## Hg5S4O14 in P-1
rev-vdW-DF2 results
V/N: 17 A^3/atom

## SmPd5Cu4 in Cmmm
r2SCAN results
V/N: 15 A^3/atom

## MgNi3O7 in P-1
r2SCAN results
V/N: 10 A^3/atom

## ordered Bi2Te1.5S1.5 in R3m
r²SCAN+rVV10 results
V/N: 30 A^3/atom

## Pb2TiSnO6 in P4mm
r2SCAN results
V/N: 13 A^3/atom

## SnTe in P213
HSEsol results
V/N: 31 A^3/atom
measured: SnTe (Fm-3m): volume = 31.55 Å³/atom (diffraction)

## Ni5Ga2Te2 in P-3m1
r2SCAN results
V/N: 16 A^3/atom

## Y5Si3 in P63/mcm
r2SCAN results
V/N: 25 A^3/atom

## YGaH in Cmcm
vdW-DF-cx results
V/N: 15 A^3/atom

## CaY5P2S4 in P-3m1
r2SCAN results
V/N: 22 A^3/atom

## RbErHgCl6 in P312
r²SCAN+rVV10 results
V/N: 32 A^3/atom

## Ca3WO6 in P21/c
HSE06 results
V/N: 13 A^3/atom
measured: volume = 12.91 Å³/atom (diffraction)